First-principles data

ZrNb$_2$CN$_2$ in #164 by GGA-PBEsol → average volume per atom 11.1 A^3/atom
Cu2ZnGeS4 in Fmm2 by GGA-PBEsol → average volume per atom 18.3 A^3/atom
CuAlGe in #216 by r²SCAN → average volume per atom 15.8 A^3/atom
Ti$_{12}$AlCd$_3$P$_2$ in #174 by r²SCAN → average volume per atom 17.1 A^3/atom
CoPtNi$_3$ in #160 by GGA-PBEsol → average volume per atom 11.6 A^3/atom
WSTe in #186 by optB88-vdW → average volume per atom 22.2 A^3/atom
Ba2PtPdGa6 in R-3m by MACE-MPA-0 (machine-learned potential) → average volume per atom 23.3 A^3/atom
La$_2$PdNi$_3$As$_4$ in #115 by r²SCAN → average volume per atom 17.7 A^3/atom
InGa$_5$Se$_5$S in #8 by r²SCAN+D3(BJ) → average volume per atom 24.8 A^3/atom
Mg$_2$CdHg$_5$Se$_2$Te$_6$ in #1 by PET-MAD-S 1.6+D3(BJ) (machine-learned potential) → average volume per atom 32.9 A^3/atom
BaZnSn$_2$ in #63 by GGA-PBEsol → average volume per atom 28.0 A^3/atom
CuC$_3$NH$_4$I in #2 by HSE06+D3 → average volume per atom 12.8 A^3/atom; vs experiment: volume = 13.11 Å³/atom (293 K, diffraction)
MoCu in P4/mmm by PET-OMAD-S (machine-learned potential) → average volume per atom 13.4 A^3/atom
Fe2P-type Pd$_2$Si by MACE-MPA-0 (machine-learned potential) → average volume per atom 14.5 A^3/atom; vs experiment: volume = 13.94 Å³/atom (diffraction)
ZrTiV$_4$N$_2$ in #74 by SG4 → average volume per atom 12.2 A^3/atom
CsAuTe$_2$Se in #15 by GGA-PBEsol → average volume per atom 34.4 A^3/atom